Relaxed structures from a DFT study of vanadium (V, which isn't a vacancy) on Ta's site in LiTaO3 (R3c)

They can include metastable forms and reference structures, such as a clean host or a free molecule. Learned potentials proposed many of the starting structures, and made any amorphous part.

A periodic cell (Li38O114Ta37V, charge -4, atomic moments summing to 3.5 μB), relaxed in r2SCAN:
190
Lattice="7.706 10.3812 4.6005 12.8434 -1.483 -4.6005 -5.1374 11.8642 -4.6005" pbc="T T T"
Li 7.705 10.386 -9.025
O 8.358 8.909 -7.54
O 6.11 10.566 -7.544
O 8.663 11.683 -7.544
Li 5.244 8.934 -6.849
Li 10.2 8.967 -6.839
Li 7.687 13.249 -6.847
V 7.711 10.384 -6.27
Ta 10.261 5.94 -6.204
Ta 2.57 10.386 -6.199
Ta 10.271 14.829 -6.202
O 12.206 3.004 -5.232
O 9.268 4.594 -5.226
O 6.767 5.721 -5.225
O 11.914 5.701 -5.22
O 4.449 7.438 -5.212
O 9.641 7.436 -5.203
O 6.656 9.026 -5.175
O 11.885 9.039 -5.217
O 1.563 9.062 -5.232
O 9.409 10.149 -5.173
O -0.936 10.165 -5.221
O 4.187 10.181 -5.205
O 1.917 11.921 -5.236
O 12.202 11.903 -5.237
O 7.064 11.971 -5.175
O 4.142 13.509 -5.231
O 9.298 13.529 -5.201
O 11.933 14.619 -5.231
O 6.766 14.668 -5.196
O 9.64 16.368 -5.235
O 11.846 17.959 -5.228
Li 10.285 2.965 -4.564
Li 12.819 7.405 -4.556
Li 7.713 7.456 -4.627
Li 5.175 11.844 -4.632
Li 10.242 11.849 -4.622
Li -0.009 11.861 -4.57
Li 7.726 16.301 -4.556
Li 12.847 16.324 -4.565
Li 2.572 7.442 -4.548
Ta 5.234 8.895 -3.953
Ta 10.24 8.988 -3.952
Ta 7.658 13.28 -3.964
Ta 10.286 -0.021 -3.872
Ta 7.708 4.461 -3.907
Ta 12.883 4.461 -3.917
Ta -0.015 8.88 -3.917
Ta 12.846 13.349 -3.903
Ta -2.592 13.354 -3.874
Ta 2.585 13.352 -3.907
Ta 10.267 17.828 -3.916
Ta 15.442 17.826 -3.883
O 8.606 -0.191 -2.933
O 5.805 1.538 -2.929
O 10.92 1.544 -2.931
O 3.577 3.119 -2.929
O 8.7 3.13 -2.926
O 13.857 3.113 -2.928
O 6.06 4.245 -2.928
O 11.218 4.236 -2.927
O 3.218 5.958 -2.908
O 8.359 5.974 -2.924
O 13.512 5.974 -2.927
O 6.127 7.546 -2.88
O 0.991 7.564 -2.924
O 11.311 7.564 -2.924
O -1.645 8.686 -2.914
O 3.468 8.669 -2.923
O 8.638 8.678 -2.902
O 13.787 8.7 -2.904
O 0.647 10.425 -2.943
O 5.766 10.43 -2.899
O 10.962 10.431 -2.882
O 16.063 10.435 -2.93
O -1.554 12.021 -2.931
O 3.56 12.022 -2.919
O 8.72 12.034 -2.894
O 13.85 12.018 -2.941
O 0.935 13.142 -2.928
O 11.216 13.146 -2.915
O 6.055 13.161 -2.862
O 16.327 13.155 -2.931
O -1.896 14.896 -2.935
O 3.226 14.878 -2.938
O 8.352 14.916 -2.923
O 13.491 14.868 -2.933
O 16.42 16.438 -2.924
O 1.003 16.459 -2.934
O 6.124 16.485 -2.911
O 11.272 16.476 -2.939
O 3.489 17.589 -2.931
O 8.632 17.611 -2.924
O 13.767 17.571 -2.915
O 10.934 19.339 -2.931
Li 7.717 1.492 -2.273
Li 0.011 5.932 -2.265
Li 5.138 5.923 -2.261
Li 10.29 5.95 -2.303
Li 15.413 5.942 -2.259
Li 2.582 10.363 -2.302
Li 7.707 10.384 -2.326
Li 12.859 10.387 -2.26
Li 0.005 14.821 -2.277
Li 5.137 14.838 -2.261
Li 10.26 14.829 -2.301
Li 15.403 14.835 -2.272
Li 7.701 19.277 -2.264
Ta 0.009 2.962 -1.594
Ta 5.14 2.967 -1.591
Ta 10.286 2.988 -1.612
Ta 7.705 7.418 -1.602
Ta 12.797 7.431 -1.629
Ta 17.983 7.435 -1.597
Ta 2.595 7.46 -1.631
Ta 0.005 11.85 -1.607
Ta 5.135 11.88 -1.611
Ta 10.268 11.866 -1.612
Ta 15.421 11.87 -1.592
Ta 2.564 16.321 -1.593
Ta 7.735 16.271 -1.628
Ta 12.822 16.336 -1.611
Ta 5.119 20.769 -1.602
O 1.928 0.049 -0.632
O 4.16 1.637 -0.645
O 1.668 2.767 -0.648
O 6.79 2.771 -0.627
O 4.496 4.503 -0.632
O 9.62 4.511 -0.637
O 1.569 6.092 -0.635
O 6.719 6.079 -0.612
O 11.848 6.085 -0.617
O 4.217 7.206 -0.614
O 9.357 7.212 -0.62
O 14.488 7.202 -0.633
O 1.91 8.944 -0.614
O 7.063 8.94 -0.617
O 12.203 8.949 -0.614
O 17.32 8.964 -0.647
O 4.13 10.536 -0.614
O 9.283 10.536 -0.611
O 14.413 10.543 -0.632
O 19.549 10.548 -0.636
O 1.654 11.659 -0.63
O 6.768 11.652 -0.598
O 11.924 11.666 -0.598
O 17.058 11.687 -0.646
O 4.471 13.396 -0.609
O 9.631 13.398 -0.622
O 14.754 13.395 -0.633
O 1.579 14.976 -0.635
O 6.703 14.993 -0.619
O 11.836 14.978 -0.633
O 4.22 16.105 -0.633
O 9.361 16.12 -0.611
O 1.906 17.823 -0.643
O 7.072 17.844 -0.635
O 4.134 19.416 -0.64
O 1.631 20.544 -0.613
Li 7.714 4.448 0.032
Li 2.581 4.46 0.02
Li 5.138 8.904 0.023
Li 10.279 8.896 0.028
Li 15.397 8.903 0.02
Li 2.564 13.342 0.033
Li 7.709 13.349 0.02
Li 12.843 13.355 0.027
Li 5.147 17.782 0.018
Ta 5.147 5.941 0.707
Ta 10.28 5.935 0.7
Ta 2.583 10.384 0.695
Ta 7.716 10.393 0.69
Ta 12.843 10.399 0.704
Ta 5.138 14.827 0.706
Ta 10.285 14.829 0.699
O 3.506 5.741 1.677
O 5.795 7.463 1.672
O 10.922 7.468 1.663
O 8.709 9.048 1.678
O 3.576 9.052 1.67
O 13.838 9.057 1.671
O 6.074 10.169 1.692
O 11.207 10.178 1.686
O 8.366 11.913 1.671
O 6.14 13.501 1.668
O 8.627 14.62 1.662
O 5.794 16.347 1.672
Li 7.706 7.41 2.346
Li 5.138 11.867 2.341
Li 10.289 11.867 2.346

A periodic cell (Li38O114Ta37V, charge -3, atomic moments summing to 2.7 μB), relaxed in r2SCAN:
190
Lattice="7.706 10.3812 4.6005 12.8434 -1.483 -4.6005 -5.1374 11.8642 -4.6005" pbc="T T T"
Li 7.706 10.384 -9.018
O 8.351 8.904 -7.539
O 6.106 10.562 -7.539
O 8.663 11.677 -7.541
Li 5.241 8.93 -6.837
Li 10.195 8.968 -6.831
Li 7.688 13.247 -6.836
V 7.707 10.382 -6.265
Ta 10.27 5.933 -6.187
Ta 2.574 10.385 -6.187
Ta 10.278 14.826 -6.187
O 12.204 3.006 -5.234
O 9.269 4.596 -5.235
O 6.777 5.731 -5.236
O 11.925 5.714 -5.236
O 4.455 7.437 -5.218
O 9.64 7.43 -5.199
O 6.649 9.03 -5.172
O 11.884 9.036 -5.216
O 1.556 9.063 -5.235
O 9.407 10.139 -5.173
O -0.929 10.176 -5.234
O 4.185 10.184 -5.199
O 1.917 11.922 -5.236
O 12.2 11.902 -5.236
O 7.065 11.974 -5.171
O 4.145 13.513 -5.235
O 9.296 13.531 -5.2
O 11.936 14.627 -5.236
O 6.784 14.671 -5.218
O 9.64 16.369 -5.236
O 11.847 17.964 -5.233
Li 10.281 2.962 -4.567
Li 2.568 7.434 -4.553
Li 12.829 7.403 -4.553
Li 7.71 7.463 -4.626
Li 5.179 11.84 -4.622
Li 10.233 11.841 -4.625
Li -0.005 11.861 -4.566
Li 7.725 16.305 -4.553
Li 12.846 16.32 -4.565
Ta 10.283 -0.027 -3.868
Ta 7.705 4.458 -3.893
Ta 12.875 4.45 -3.903
Ta -0.015 8.87 -3.903
Ta 5.232 8.89 -3.946
Ta 10.236 8.984 -3.945
Ta 2.577 13.345 -3.892
Ta 7.652 13.271 -3.946
Ta 12.838 13.341 -3.893
Ta -2.595 13.354 -3.869
Ta 10.259 17.823 -3.903
Ta 15.433 17.816 -3.869
O 8.6 -0.198 -2.933
O 5.796 1.535 -2.933
O 10.915 1.544 -2.931
O 3.579 3.124 -2.931
O 8.703 3.133 -2.934
O 13.85 3.115 -2.927
O 6.058 4.249 -2.939
O 11.206 4.247 -2.943
O 3.215 5.96 -2.912
O 8.357 5.972 -2.922
O 13.506 5.973 -2.929
O 6.13 7.542 -2.882
O 0.987 7.564 -2.928
O 11.312 7.568 -2.921
O -1.659 8.695 -2.927
O 3.467 8.666 -2.922
O 8.635 8.68 -2.896
O 13.783 8.703 -2.912
O 0.644 10.419 -2.943
O 5.768 10.429 -2.896
O 10.955 10.436 -2.883
O 16.056 10.437 -2.932
O -1.552 12.022 -2.929
O 3.562 12.023 -2.921
O 8.717 12.037 -2.896
O 13.842 12.02 -2.938
O 0.931 13.144 -2.935
O 11.2 13.15 -2.922
O 6.036 13.167 -2.883
O 16.324 13.151 -2.932
O -1.903 14.899 -2.933
O 3.22 14.876 -2.939
O 8.341 14.911 -2.922
O 13.486 14.868 -2.934
O 16.423 16.444 -2.933
O 1 16.459 -2.932
O 6.123 16.483 -2.91
O 11.269 16.48 -2.942
O 3.485 17.585 -2.931
O 8.626 17.61 -2.928
O 13.756 17.578 -2.931
O 10.929 19.336 -2.928
Li 7.713 1.488 -2.274
Li 0.007 5.926 -2.265
Li 5.136 5.922 -2.258
Li 10.287 5.948 -2.294
Li 15.414 5.939 -2.264
Li 2.579 10.361 -2.295
Li 7.707 10.381 -2.324
Li 12.853 10.383 -2.257
Li 0.002 14.82 -2.274
Li 5.13 14.836 -2.257
Li 10.254 14.831 -2.294
Li 15.404 14.832 -2.275
Li 7.699 19.276 -2.264
Ta 0.004 2.957 -1.587
Ta 5.14 2.956 -1.585
Ta 10.295 2.975 -1.6
Ta 7.704 7.417 -1.597
Ta 12.794 7.419 -1.621
Ta 17.988 7.422 -1.586
Ta 2.599 7.457 -1.621
Ta 0 11.842 -1.601
Ta 5.142 11.866 -1.597
Ta 10.276 11.86 -1.597
Ta 15.42 11.871 -1.586
Ta 2.56 16.317 -1.585
Ta 7.729 16.267 -1.622
Ta 12.826 16.324 -1.601
Ta 5.129 20.764 -1.586
O 1.929 0.046 -0.632
O 4.16 1.636 -0.645
O 1.665 2.765 -0.647
O 6.797 2.769 -0.635
O 4.499 4.5 -0.633
O 9.627 4.503 -0.637
O 1.566 6.097 -0.635
O 6.714 6.081 -0.611
O 11.847 6.082 -0.616
O 4.219 7.207 -0.617
O 9.354 7.206 -0.62
O 14.488 7.205 -0.635
O 1.915 8.949 -0.618
O 7.06 8.944 -0.618
O 12.201 8.949 -0.618
O 17.324 8.957 -0.648
O 4.134 10.542 -0.619
O 9.277 10.54 -0.617
O 14.406 10.544 -0.632
O 19.547 10.545 -0.631
O 1.657 11.66 -0.636
O 6.786 11.662 -0.618
O 11.928 11.671 -0.612
O 17.054 11.682 -0.645
O 4.48 13.392 -0.612
O 9.633 13.397 -0.621
O 14.756 13.4 -0.636
O 1.569 14.976 -0.634
O 6.702 14.99 -0.616
O 11.839 14.982 -0.636
O 4.217 16.1 -0.632
O 9.361 16.116 -0.617
O 1.907 17.826 -0.646
O 7.068 17.843 -0.635
O 4.133 19.422 -0.646
O 1.645 20.553 -0.632
Li 7.714 4.446 0.03
Li 2.58 4.458 0.02
Li 5.136 8.9 0.025
Li 10.275 8.894 0.025
Li 15.399 8.902 0.02
Li 2.565 13.343 0.03
Li 7.711 13.348 0.026
Li 12.843 13.353 0.03
Li 5.142 17.78 0.021
Ta 5.145 5.933 0.711
Ta 10.272 5.932 0.704
Ta 2.571 10.385 0.704
Ta 7.707 10.381 0.708
Ta 12.839 10.387 0.711
Ta 5.136 14.823 0.71
Ta 10.278 14.828 0.704
O 3.497 5.739 1.669
O 5.79 7.465 1.67
O 10.917 7.468 1.662
O 3.577 9.059 1.663
O 8.703 9.053 1.671
O 13.832 9.058 1.67
O 6.058 10.183 1.67
O 11.191 10.18 1.671
O 8.359 11.909 1.67
O 6.139 13.5 1.672
O 8.626 14.619 1.663
O 5.79 16.349 1.669
Li 7.705 7.405 2.34
Li 5.13 11.869 2.341
Li 10.284 11.868 2.34

A periodic cell (Li38O114Ta37V, charge -1, atomic moments summing to 0.9 μB), relaxed in r2SCAN:
190
Lattice="7.706 10.3812 4.6005 12.8434 -1.483 -4.6005 -5.1374 11.8642 -4.6005" pbc="T T T"
Li 7.715 10.376 -9.004
O 8.313 8.937 -7.487
O 6.189 10.575 -7.48
O 8.637 11.643 -7.494
Li 10.217 8.92 -6.871
Li 5.228 8.931 -6.835
Li 7.698 13.275 -6.834
Ta 10.274 5.926 -6.186
Ta 2.571 10.378 -6.178
Ta 10.276 14.827 -6.175
V 7.763 10.388 -6.147
O 12.203 3.014 -5.226
O 9.274 4.606 -5.222
O 6.787 5.727 -5.225
O 11.921 5.728 -5.223
O 4.496 7.457 -5.222
O 9.627 7.463 -5.225
O 1.562 9.055 -5.226
O 6.68 9.115 -5.21
O 11.815 9.069 -5.227
O -0.924 10.172 -5.226
O 4.196 10.184 -5.202
O 9.265 10.166 -5.246
O 1.917 11.913 -5.227
O 7.086 11.908 -5.205
O 12.193 11.91 -5.229
O 4.137 13.505 -5.224
O 9.289 13.517 -5.205
O 6.781 14.627 -5.222
O 11.929 14.627 -5.224
O 9.636 16.37 -5.227
O 11.843 17.956 -5.22
Li 10.276 2.955 -4.562
Li 2.579 7.42 -4.562
Li 12.841 7.418 -4.573
Li 7.695 7.459 -4.62
Li 5.171 11.844 -4.6
Li -0.01 11.864 -4.566
Li 10.255 11.864 -4.586
Li 7.713 16.297 -4.56
Li 12.853 16.313 -4.561
Ta 12.857 4.445 -3.887
Ta 7.703 4.451 -3.879
Ta -0.008 8.881 -3.89
Ta 5.196 8.91 -3.916
Ta 10.268 8.879 -3.88
Ta -2.606 13.347 -3.854
Ta 2.573 13.344 -3.882
Ta 7.674 13.287 -3.919
Ta 12.844 13.339 -3.879
Ta 10.282 17.796 -3.872
Ta 10.31 -0.032 -3.842
Ta 15.419 17.823 -3.849
O 8.632 -0.213 -2.917
O 5.781 1.528 -2.927
O 10.919 1.539 -2.921
O 3.572 3.12 -2.925
O 8.706 3.127 -2.923
O 13.844 3.122 -2.917
O 6.058 4.242 -2.925
O 11.201 4.245 -2.926
O 3.216 5.969 -2.921
O 8.358 5.978 -2.92
O 13.487 5.983 -2.922
O 1.002 7.571 -2.924
O 6.151 7.566 -2.924
O 11.267 7.575 -2.921
O -1.656 8.693 -2.926
O 3.5 8.678 -2.928
O 8.621 8.697 -2.924
O 13.756 8.69 -2.925
O 0.637 10.42 -2.925
O 5.775 10.428 -2.893
O 10.905 10.429 -2.945
O 16.054 10.427 -2.92
O -1.569 12.023 -2.922
O 3.562 12.022 -2.913
O 8.709 12.017 -2.914
O 13.846 12.021 -2.923
O 0.919 13.139 -2.926
O 6.041 13.14 -2.913
O 11.194 13.137 -2.923
O 16.332 13.141 -2.917
O -1.922 14.886 -2.921
O 3.211 14.876 -2.928
O 8.329 14.869 -2.929
O 13.487 14.87 -2.922
O 1.002 16.47 -2.923
O 6.132 16.476 -2.92
O 11.272 16.463 -2.921
O 16.415 16.464 -2.919
O 3.487 17.589 -2.923
O 8.63 17.59 -2.926
O 13.753 17.577 -2.926
O 10.934 19.322 -2.914
Li 7.708 1.478 -2.271
Li 0.006 5.929 -2.263
Li 5.14 5.93 -2.268
Li 10.276 5.924 -2.263
Li 15.414 5.93 -2.262
Li 2.572 10.365 -2.279
Li 7.701 10.379 -2.279
Li 12.837 10.381 -2.272
Li -0.002 14.828 -2.268
Li 5.131 14.827 -2.264
Li 10.256 14.819 -2.28
Li 15.408 14.827 -2.265
Li 7.702 19.271 -2.263
Ta -0.002 2.958 -1.577
Ta 5.131 2.954 -1.572
Ta 10.279 2.966 -1.585
Ta 2.59 7.436 -1.601
Ta 7.703 7.41 -1.585
Ta 12.853 7.411 -1.574
Ta 17.989 7.414 -1.572
Ta -0.005 11.862 -1.593
Ta 5.135 11.864 -1.581
Ta 10.269 11.862 -1.586
Ta 15.427 11.859 -1.566
Ta 2.562 16.319 -1.571
Ta 7.714 16.279 -1.601
Ta 12.842 16.313 -1.58
Ta 5.13 20.765 -1.574
O 1.923 0.047 -0.615
O 4.134 1.643 -0.621
O 1.647 2.76 -0.617
O 6.787 2.758 -0.626
O 4.496 4.499 -0.625
O 9.63 4.5 -0.627
O 1.571 6.104 -0.624
O 6.709 6.089 -0.619
O 11.847 6.09 -0.62
O 4.225 7.209 -0.621
O 9.357 7.209 -0.628
O 14.495 7.217 -0.617
O 1.925 8.949 -0.624
O 7.064 8.943 -0.619
O 12.194 8.943 -0.627
O 17.349 8.941 -0.606
O 4.129 10.543 -0.613
O 9.272 10.537 -0.619
O 14.408 10.537 -0.62
O 19.552 10.54 -0.61
O 11.922 11.649 -0.631
O 1.637 11.653 -0.621
O 6.781 11.659 -0.613
O 17.061 11.651 -0.617
O 4.485 13.395 -0.613
O 9.629 13.389 -0.624
O 14.768 13.395 -0.622
O 1.565 14.982 -0.624
O 6.701 14.983 -0.616
O 11.841 14.983 -0.623
O 4.217 16.102 -0.622
O 9.358 16.101 -0.625
O 1.924 17.838 -0.624
O 7.068 17.831 -0.629
O 4.133 19.441 -0.611
O 1.649 20.552 -0.613
Li 7.707 4.443 0.036
Li 2.573 4.452 0.032
Li 5.138 8.899 0.036
Li 10.272 8.894 0.039
Li 15.423 8.906 0.042
Li 2.563 13.342 0.04
Li 7.706 13.343 0.037
Li 12.844 13.341 0.032
Li 5.137 17.79 0.028
Ta 5.136 5.931 0.721
Ta 10.27 5.932 0.72
Ta 2.568 10.379 0.72
Ta 7.704 10.378 0.721
Ta 12.841 10.377 0.719
Ta 5.134 14.825 0.72
Ta 10.276 14.827 0.719
O 3.491 5.73 1.675
O 5.785 7.463 1.68
O 10.915 7.464 1.677
O 3.57 9.06 1.686
O 8.704 9.053 1.682
O 13.844 9.053 1.673
O 6.056 10.176 1.682
O 11.192 10.175 1.678
O 8.353 11.909 1.68
O 6.137 13.503 1.684
O 8.627 14.618 1.676
O 5.784 16.358 1.679
Li 10.277 11.862 2.348
Li 7.704 7.409 2.352
Li 5.133 11.862 2.355

A periodic cell (Li38O114Ta37V, charge +1, atomic moments summing to 0.8 μB), relaxed in r2SCAN:
190
Lattice="7.706 10.3812 4.6005 12.8434 -1.483 -4.6005 -5.1374 11.8642 -4.6005" pbc="T T T"
Li 7.664 10.307 -9.088
O 8.306 8.981 -7.497
O 6.264 10.609 -7.498
O 8.654 11.702 -7.427
Li 5.183 8.935 -6.865
Li 10.205 8.935 -6.869
Li 7.683 13.365 -6.836
Ta 10.281 5.943 -6.188
Ta 2.576 10.375 -6.181
Ta 10.267 14.832 -6.173
V 7.661 10.356 -6.045
O 9.234 10.197 -5.281
O 12.204 3.015 -5.218
O 9.283 4.609 -5.215
O 6.795 5.728 -5.22
O 11.922 5.731 -5.217
O 4.523 7.478 -5.215
O 9.623 7.475 -5.228
O 1.569 9.059 -5.214
O 6.751 9.12 -5.247
O 11.798 9.081 -5.231
O -0.92 10.18 -5.219
O 4.237 10.163 -5.227
O 7.086 11.794 -5.235
O 1.942 11.911 -5.228
O 12.194 11.916 -5.222
O 4.132 13.499 -5.217
O 9.25 13.48 -5.246
O 6.784 14.576 -5.228
O 11.913 14.617 -5.223
O 9.625 16.353 -5.213
O 11.834 17.945 -5.225
Li 10.281 2.95 -4.569
Li 2.555 7.403 -4.567
Li 7.714 7.42 -4.554
Li 12.853 7.418 -4.567
Li 0.06 11.837 -4.583
Li 5.134 11.844 -4.56
Li 10.262 11.865 -4.563
Li 7.695 16.324 -4.566
Li 12.863 16.315 -4.571
Ta -2.438 13.347 -3.989
Ta 10.318 -0.013 -3.858
Ta 12.827 4.45 -3.867
Ta 7.74 4.455 -3.901
Ta -0.002 8.905 -3.872
Ta 5.091 8.902 -3.856
Ta 10.28 8.868 -3.872
Ta 2.574 13.35 -3.867
Ta 12.845 13.344 -3.87
Ta 7.723 13.363 -3.865
Ta 10.287 17.79 -3.867
Ta 15.425 17.84 -3.838
O 10.895 10.436 -2.956
O 8.662 -0.229 -2.909
O 5.787 1.536 -2.933
O 10.924 1.547 -2.921
O 3.578 3.128 -2.922
O 8.705 3.123 -2.914
O 13.842 3.132 -2.916
O 11.189 4.248 -2.906
O 6.064 4.256 -2.926
O 3.213 5.993 -2.926
O 8.355 5.98 -2.92
O 13.481 5.986 -2.917
O 1.004 7.58 -2.917
O 6.15 7.588 -2.944
O 11.258 7.58 -2.91
O -1.65 8.703 -2.915
O 3.482 8.71 -2.903
O 8.613 8.695 -2.939
O 13.755 8.69 -2.923
O 0.641 10.436 -2.919
O 5.784 10.43 -2.931
O 16.059 10.425 -2.917
O -1.577 12.023 -2.92
O 3.566 12.019 -2.916
O 8.707 12.013 -2.932
O 13.85 12.027 -2.915
O 0.91 13.14 -2.929
O 6.059 13.121 -2.947
O 11.193 13.141 -2.919
O 16.34 13.134 -2.921
O -1.946 14.854 -2.922
O 3.212 14.876 -2.919
O 8.361 14.862 -2.914
O 13.488 14.881 -2.919
O 1.009 16.471 -2.926
O 6.151 16.472 -2.927
O 11.28 16.47 -2.907
O 16.419 16.477 -2.912
O 3.491 17.588 -2.917
O 8.631 17.584 -2.918
O 13.761 17.599 -2.91
O 10.934 19.318 -2.914
Li 7.715 1.462 -2.261
Li -0.007 5.929 -2.262
Li 15.421 5.923 -2.265
Li 5.139 5.959 -2.274
Li 7.702 10.38 -2.281
Li 12.836 10.387 -2.274
Li 5.133 14.828 -2.268
Li 15.417 14.829 -2.284
Li 7.709 19.287 -2.265
Li 10.272 5.927 -2.235
Li 2.555 10.392 -2.234
Li 0.011 14.837 -2.24
Li 10.29 14.831 -2.242
Ta -0.003 2.966 -1.58
Ta 5.187 3.016 -1.628
Ta 10.262 2.959 -1.575
Ta 2.551 7.4 -1.561
Ta 7.706 7.42 -1.58
Ta 12.865 7.414 -1.563
Ta 17.981 7.408 -1.574
Ta -0.002 11.874 -1.574
Ta 5.138 11.86 -1.576
Ta 10.271 11.86 -1.583
Ta 15.429 11.858 -1.568
Ta 2.564 16.327 -1.56
Ta 7.7 16.327 -1.569
Ta 12.857 16.317 -1.581
Ta 5.133 20.761 -1.575
O 1.894 0.049 -0.591
O 4.173 1.624 -0.64
O 1.65 2.748 -0.614
O 6.789 2.759 -0.627
O 4.491 4.484 -0.621
O 9.636 4.494 -0.612
O 1.562 6.086 -0.611
O 6.692 6.092 -0.635
O 11.84 6.099 -0.617
O 4.211 7.202 -0.621
O 9.351 7.206 -0.62
O 14.497 7.212 -0.608
O 1.922 8.944 -0.617
O 7.06 8.943 -0.62
O 12.198 8.945 -0.616
O 17.364 8.93 -0.589
O 4.129 10.541 -0.62
O 9.271 10.539 -0.619
O 14.415 10.54 -0.613
O 19.567 10.534 -0.617
O 11.92 11.644 -0.63
O 17.072 11.645 -0.614
O 1.638 11.653 -0.615
O 6.784 11.655 -0.621
O 4.501 13.396 -0.627
O 9.637 13.394 -0.621
O 14.777 13.396 -0.619
O 1.56 14.989 -0.62
O 6.707 14.989 -0.624
O 11.846 15 -0.615
O 4.22 16.105 -0.618
O 9.353 16.107 -0.62
O 1.93 17.844 -0.611
O 7.058 17.848 -0.614
O 4.136 19.452 -0.603
O 1.645 20.537 -0.621
Li 5.136 8.894 0.042
Li 10.272 8.9 0.036
Li 15.433 8.906 0.05
Li 7.707 13.344 0.034
Li 12.846 13.343 0.003
Li 2.57 13.351 0.042
Li 5.121 17.799 0.046
Li 2.556 4.455 0.05
Li 7.708 4.451 0.058
Ta 5.14 5.927 0.721
Ta 10.272 5.933 0.728
Ta 2.568 10.379 0.731
Ta 7.702 10.379 0.725
Ta 12.846 10.378 0.719
Ta 5.139 14.833 0.72
Ta 10.278 14.835 0.721
O 3.488 5.7 1.676
O 5.778 7.455 1.678
O 10.913 7.466 1.693
O 3.568 9.056 1.688
O 8.711 9.063 1.687
O 13.859 9.061 1.683
O 6.055 10.168 1.682
O 11.201 10.181 1.693
O 8.349 11.916 1.672
O 6.149 13.511 1.681
O 8.638 14.625 1.688
O 5.783 16.367 1.68
Li 5.145 11.866 2.339
Li 10.268 11.87 2.259
Li 7.699 7.412 2.365
